Calculated properties

compound; symmetry; functional; volume [Å³/atom]; experimental value
trigonal Hg3Zn5S6Te2; P3m1, #156; HISS+SOC; 23.8; -
cubic V6CuCo; Pm-3, #200; DFT (PBEsol); 12.3; -
Sc4Au3Cu; P4/mmm; r2SCAN meta-GGA; 18.8; -
monoclinic Al3BAs4; Cm, #8; AM05; 20.5; -
tetragonal Cr4Ga; I4/m, #87; r2SCAN meta-GGA; 11.8; -
triclinic C8H6N2O2Te4; P-1, #2; rVV10; 14.6; -
orthorhombic CrFe2Si3; Cmmm, #65; DFT (PBEsol); 13.2; -
LaAg2Si2; I4/mmm; DFT (PBEsol); 19.1; volume = 19.63 Å³/atom (diffraction)